DFT results

Cd2OS (Cmc21), (110) surface, film thickness 10.5 Å by r²SCAN+SOC (remark: doubtful: it includes the strain energy of another functional's geometry) → surface energy per unit area 0.64 J m-2
LiLa2FeO6 (R-3), Sc substituting for La, 1 in 8 by PBEsol (remark: not the ground state) → substitution energy E_sub 1.33 eV
Co3Mn2Ni3 (P4mm), neutral nickel-on-cobalt antisite defect (next to 4 Co, 4 Mn and 4 Ni), 32-atom supercell, referenced to the pure elements by r2SCAN → formation energy -0.27 eV
C2Ge3PbSi14 (Pm) by HSE06 (remark: doubtful: it includes the strain energy of another functional's geometry) → E_f 0.31 eV atom⁻¹
wurtzite SZn, substitutional calcium impurity at the zinc site, site fraction 1/18 by r2SCAN → substitution energy E_sub -1.74 eV
C38-type AlGeMn, substitutional silicon impurity at the manganese site, with 25% silicon by AM05 → density of electronic states g(E) within roughly 0.4 eV on either side of the Fermi level 0.611 states/eV per atom, spin polarisation near the Fermi level -41.87 %, cell spin magnetic moment 3.167 Bohr magnetons, highest spin moment of any atom 1.596 Bohr magnetons
Na2O6TeTi (R-3) by HISS → theoretical direct gap Eg,dir 4.623 eV
O8Ta2Zn3 (C2/c), substitutional germanium impurity at the zinc site (site 1 of 2), site fraction 1/6 by LDA (remark: doubtful: it includes the strain energy of another functional's geometry) → substitution energy E_sub 1.89 eV
As2CaPd (P21/m), neutral interstitial helium, 32-atom supercell, referenced to the pure elements by PET-OMat-S (machine-learned potential) → formation energy 0.77 eV
Zr6FeCo5 (Cmmm), (010) surface, 20.0 Å film by BEEF-vdW (remark: doubtful: it includes the strain energy of another functional's geometry) → surface energy per unit area 1.76 J m-2
B20 NiSi (P213), substitutional bismuth impurity at the nickel site, site fraction 1/16 by PBEsol → substitution energy E_sub 5.43 eV
S3Se5Sn3V (Pm), 2D sheet, 1 layer thick by rVV10 → magnetic moment 0.06 μB per atom
NiAl2 (Fm-3m) by r2SCAN → density of electronic states g(E) within roughly 0.4 eV on either side of the Fermi level 0.435 states/eV per atom
GaO8Pt3 (R-3m), neutral gallium interstitial, 24-atom supercell, referenced to the pure elements by GAM (remark: doubtful: it includes the strain energy of another functional's geometry) → formation energy -2.12 eV
Cs2LiO4P (Cmc21), neutral interstitial hydrogen, 32-atom supercell, referenced to the pure elements by PBEsol (remark: doubtful: the cell's symmetry or starting geometry may have kept it from a lower structure) → formation energy 3.10 eV
AgBS2, (100)-oriented film, around 13 Å in thickness, indices relative to the ordered structure's axes, outermost S exchanged for Te by PBEsol → EA 4.08 eV
N3Zr4 (P-1), substitutional titanium impurity at the zirconium site (5-fold site), site fraction 1/16 by PBEsol → substitution energy E_sub 0.35 eV
InIrMgZr (F-43m), (110) surface, film thickness 4.6 Å by HSE06 (remark: doubtful: the k-mesh, or the interpolation on it, may be too coarse) → WF 3.85 eV
Ga2In3P2Sb3 (R3m), (11-20) surface, film thickness 8.6 Å by r²SCAN+D4 → theoretical direct gap Eg,dir 1.228 eV
HfSe3TeZr (P-3m1), neutral selenium vacancy (site 1 of 3), 36-atom supercell, referenced to the pure elements by OFR2 (remark: doubtful: it includes the strain energy of another functional's geometry) → formation energy 3.75 eV
Ba7OSb4 (C2/m), neutral antimony vacancy (7-fold site), 36-atom supercell by HSE06 → theoretical largest eigenvalue gap in the neighborhood of the Fermi level 0.644 eV, cell spin magnetic moment 1 Bohr magnetons, highest spin moment of any atom 0.014 Bohr magnetons
rutile IrO2, (100) surface, film thickness 4.5 Å by LDA (remark: doubtful: it includes the strain energy of another functional's geometry) → surface energy per unit area 2.61 J m-2
ordered GaP0.2As0.8 (Imm2) by r2SCAN → effective mass of electrons 0.07 mₑ
BiIn3S6 (P21/m) by PBEsol → E_f -0.52 eV atom⁻¹
UPdIn (P-62m) by r²SCAN+SOC → density of electronic states g(E) within roughly 0.4 eV on either side of the Fermi level 1.177 states/eV per atom, highest spin moment of any atom 2.362 Bohr magnetons, maximum magnitude of the site-projected orbital moment 1.290 Bohr magnetons; vs lab value: ordered moment 1.5 μB (for U, at a low temperature)
Ir3LaMg3Y2 (Amm2), (010) surface, film thickness 6.3 Å by PBEsol → WF 3.27 eV
HP2-S2Si, substitutional tungsten impurity at the silicon site (site 1 of 3), site fraction 1/12 by HSE06 → a-axis length 7.485 angstrom, length of lattice vector b 7.588 angstrom, cell parameter along the c axis 15.46 angstrom, mean dopant-site bond length (CN = 4) 2.297 angstrom, relative change in volume per atom 2.701 %
RuV3Zr2 (P63/mmc) by PBEsol → E_f -0.26 eV atom⁻¹
ordered Cs1.5Rb1.5Bi, (11-20)-oriented film, thickness ≈ 10 Å by optB88-vdW (remark: doubtful) → WF 2.61 eV
AsLa2Te (R-3m), neutral interstitial hydrogen, 28-atom supercell, referenced to the pure elements by r2SCAN → formation energy -0.11 eV
Cr (Im-3m), (311) surface, 6.4 Å film by r²SCAN+rVV10 → surface energy per unit area 4.32 J m-2; vs lab value: Cr (bcc, Im-3m): mean surface energy 2.2 J/m²
BeAg2SiS4 (I-4), Ga substituting for Si, 1 in 5 by HSE06 → theoretical largest eigenvalue gap in the neighborhood of the Fermi level 3.317 eV, theoretical E_gap (HOMO-LUMO) 0.000 eV